First-principles data

When a freestanding sheet of monoclinic ordered W0.5Mo0.5S1.5Se0.5 (space group No. 8) (1-layer slab) is calculated with GLLB-SC, the calculated band gap is 2.31 eV.
We ran HSE06@PBE on the (11-20) facet of trigonal ordered Cd0.5Hg0.5S (space group No. 156) (thickness t = 6.3 Å) and found that its calculated band gap is 2.47 eV.
In the lab, WS2 (R3m) shows an optical gap of 2.0 eV (nanostructure, 1 layer, 295 K, photoluminescence). We ran rev-vdW-DF2 on a freestanding sheet of 3R-tungsten(IV) sulfide (2 monolayers) and found that its calculated band gap is 1.43 eV.
In the lab, bulk In (I4/mmm) shows a band gap of 0 eV (a metal, no gap). When the (110) facet of bcc indium metal (thickness t = 15.7 Å) is calculated with PBE, the calculated band gap is 0.00 eV.
We ran HSE06 on triclinic HfTaTiRuO8 (space group No. 2) and found that its calculated band gap is 1.50 eV.
We ran LAK on tetragonal ordered Ta0.5Nb0.5C (space group No. 123) and found that its calculated band gap is 0.00 eV.
When the (11-20) facet of trigonal SnSi2Ge3 (space group No. 156) (8.1 Å slab, dangling bonds saturated with H) is calculated with PBE, the calculated band gap is 1.18 eV.
Experiment gives bulk MgF2 (P42/mnm) an optical gap of 11.8 eV (single crystal, approximate one-photon absorption edge). We ran HSE06@PBE on the (100) facet of rutile magnesium difluoride (space group No. 136) (thickness t = 11.7 Å) and found that its calculated band gap is 8.61 eV.